crystal & symmetry & system & theory & theoretical min. direct gap [eV] & experiment \\
\hline
NaInTe₂ & I4/mcm & under 1 GPa & HSE06@PBE & 1.463 & - \\
HfSn₂S₅Se & P3m1 & - & PBE0@PBE & 2.845 & - \\
Al₄TeSeS₂ & P3m1 & - & LDA & 1.097 & - \\
Cd2AlIn3O8 & R-3m & +3.6% biaxial strain in the (0001) plane & HSE06@PBE & 2.149 & - \\
ordered In₀.₅Ga₀.₅S & R3m & - & HSE06@PBE & 1.650 & - \\
Al5BN6 & P3m1 & at 7.5 GPa & r²SCAN & 5.002 & - \\
Hf₂TiSiO₈ & Cmm2 & - & PBEsol & 2.109 & - \\
ZrSiO₄ & F4̄3m & - & TPSS & 5.283 & - \\
cubic perovskite PbSnO₃ & - & - & GW (G₀W₀@PBE) & 3.854 & PbSnO3 (Fd-3m): band gap = 2.8 eV (powder, UV-vis diffuse reflectance) \\
Ba₃Ti₂SnO₉ & Cm & at the lattice parameters of Pb₃Ti₂SnO₉ & HSEsol & 4.194 & - \\
YScO₃ & P6₃/mmc & under uniaxial strain of +1.6% in the [11̄00] direction, other dimensions fixed & HSE06 & 4.869 & - \\
ScAsSe2Te & R3m & - & B3LYP & 1.000 & - \\
GeS2 & P42/nmc & - & HSE06 & 2.368 & - \\
h-BN & P63/mmc & +1.5% uniaxial strain along [1-100] & GW (G₀W₀@LDA) & 4.888 & BN (hexagonal (layered), P63/mmc): smallest direct gap = 6.42 eV (film, 300 K, photocurrent excitation spectroscopy) \\
rutile SnO2 & P42/mnm & - & TPSS & 1.180 & band gap = 3.6 eV (300 K, optical) \\
ordered Ga₀.₅Al₀.₅N & Cm & - & HSE06@PBE & 4.270 & - \\